formula; space group; case; theory; remark; result; observed
MgCdTe2; P-4m2, No. 115; -; r2SCAN; -; volume 34.5 Å³ per atom; -
RuIr; P4/mmm, No. 123; -; PBE; -; lowest optical phonon at the zone centre (negative if imaginary) 148.2 cm⁻¹; -
sodium azide; R-3m, No. 166; +1.6% (0001) biaxial strain, out-of-plane dimension fixed; PBEsol; -; "energy relative to the unstrained cell 0.843 meV/atom; mean in-plane stress, positive in tension 0.733 GPa"; -
cubic boron arsenide; F-43m, No. 216; +3% [111] uniaxial strain; PBEsol; -; "hole mass (harmonic mean over directions) 0.239 m_e; shear modulus (Hill average) 124.2 GPa; Young's modulus (Hill average) 280.7 GPa; energy relative to the unstrained cell 11.95 meV/atom; uniaxial stress, positive in tension 9.290 GPa"; "unstrained BAs (cubic, F-43m): Young's modulus = 388 GPa (single crystal); unstrained BAs (zincblende, F-43m): shear modulus = 128 GPa (single crystal, averaged)"
BV2; P-3m1, No. 164; fixed CV2 cell; PBEsol; -; "resistivity from phonons at 300 K (in the basal plane) 17.29 μΩ cm; resistivity from phonons at 300 K (along c) 38.19 μΩ cm; electron-phonon coupling constant λ 0.466; electrons' mean free path at 300 K 4.227 nm"; -
Hf2TaC3; P-3m1, No. 164; -; PET-OMAD-S (machine-learned potential); -; formation energy -0.95 eV per atom; -
NbWMo2; Fm-3m, No. 225; -; PBE; -; formation energy -0.11 eV per atom; -
BeCdSSe; P3m1; -1.2% biaxial strain in the (0001) plane; PET-OMat-S (machine-learned potential); -; volume 21.1 Å³ per atom; -
TiTaC2; P4/mmm; -; PBEsol; -; bulk modulus 309 GPa; -
LaAuGe; P63mc, No. 186; -; r2SCAN+D3(BJ)-ATM; doubtful; density of states within about 0.2 eV of the Fermi level 0.179 states/eV per atom; -
ceria (CeO2); Fm-3m, No. 225; -; r2SCANh; -; calculated band gap 3.05 eV; band gap = 3.15 eV
Ga2PSb; P-4m2, No. 115; -; PET-OMAD-S (machine-learned potential); without LO-TO splitting; highest zone-center phonon 319 cm⁻¹; -
alpha-scandium; -; -; PBE; -; elastic Debye temperature 359.9 K; Debye temperature = 352 K (low-temperature limit (0 K))
yuanjiangite (AuSn); -; +1.6% (11-20) biaxial strain, out-of-plane dimension fixed; PBEsol; -; "electron-phonon coupling constant λ 0.510; electrons' mean free path at 300 K 10.00 nm"; -
full-Heusler LiPd2Ge; -; -; r2SCAN; -; formation energy -0.59 eV per atom; -
CaPb3; Pm-3m, No. 221; -; LDA; doubtful; mean Fermi velocity 5.596 10⁵ m/s; -
rock-salt barium sulfide; -; -; PBE; -; "Poisson's ratio (Hill average) 0.255; longitudinal speed of sound in a polycrystal 4.205 km/s; transverse speed of sound in a polycrystal 2.410 km/s; elastic Debye temperature 247.6 K"; -
diruthenium phosphide; Fm-3m, No. 225; -; PBEsol; -; "elastic constant C44 27.68 GPa; Poisson's ratio (Hill average) 0.402; longitudinal speed of sound in a polycrystal 6.085 km/s; transverse speed of sound in a polycrystal 2.461 km/s; elastic Debye temperature 346.2 K"; -
magnesite (magnesium carbonate); -; -; TPSS; -; hole mass (harmonic mean over directions) 3.216 m_e; -
Rb3VO8; I-42m, No. 121; -; PBEsol; doubtful; hole mass (harmonic mean over directions) 4.010 m_e; -
TaMoCN; P3m1, No. 156; -; PBEsol; -; "lattice constant a 2.905 Å; lattice constant c 5.745 Å; density 11.98 g/cm³; mean distance to the nearest neighbour 2.184 Å"; -
delafossite ScCuO2; R-3m, No. 166; -; PET-OMAD-S (machine-learned potential); without LO-TO splitting; highest zone-center phonon 686 cm⁻¹; -
SnCdSe2; R-3m, No. 166; -; PET-OMAD-S (machine-learned potential); -; "shear modulus (Hill average) 22.77 GPa; Young's modulus (Hill average) 60.57 GPa; elastic constant C11 90.07 GPa; elastic constant C12 43.23 GPa; elastic constant C13 47.90 GPa; elastic constant C33 77.62 GPa"; -
antifluorite lithium telluride; -; -1.2% [111] uniaxial strain; HSE06; -; calculated band gap 3.53 eV; -
TaNbSi; P3m1, No. 156; -; r2SCAN; without LO-TO splitting; highest zone-center phonon 429 cm⁻¹; -
TiTaCu2; Pmmm, No. 47; fixed TiTaAl2 cell; r2SCAN; -; "density of states within about 0.2 eV of the Fermi level 1.076 states/eV per atom; mean Fermi velocity 3.763 10⁵ m/s; Drude plasma energy (mean over directions) 5.645 eV; resistivity times mean free path, ρλ (mean over directions) 7.134 10⁻¹⁶ Ω m²"; -
elpasolite Cs2NaYBr6; Fm-3m; -; PBEsol; -; electron effective mass 1.18 electron masses; -
GaAlN2; P3m1, No. 156; under biaxial strain of -1.2% in the (0001) plane; PBEsol; -; calculated smallest direct gap 2.862 eV; -
B1 magnesium sulfide; -; -; PBEsol+D3(BJ); -; volume 17.0 Å³ per atom; volume = 17.61 Å³/atom (diffraction)
V3MoAl2N2; P3m1; -; MACE-MPA-0 (machine-learned potential); -; formation energy -0.62 eV per atom; -
antiperovskite Sr3NSb; -; -; PBEsol; -; "lowest optical phonon at the zone centre (negative if imaginary) 76.52 cm⁻¹; mean lattice thermal conductivity at 300 K 2.507 W/(m K); mean lattice thermal conductivity at 300 K with a single isotope of each element 2.514 W/(m K)"; -
C15 ScAl2; Fd-3m, No. 227; -; r2SCAN; -; volume 18.0 Å³ per atom; -